Simulation summary

Sc2O3 (scandia) (space group #160), +1% strain applied along the [1-100] axis by rigid-ion Morse (force field) → V/N 12.7 Å³/atom [expt.: unstrained Sc2O3 (Ia-3): volume 11.89 Å³/atom (296 K, diffraction)]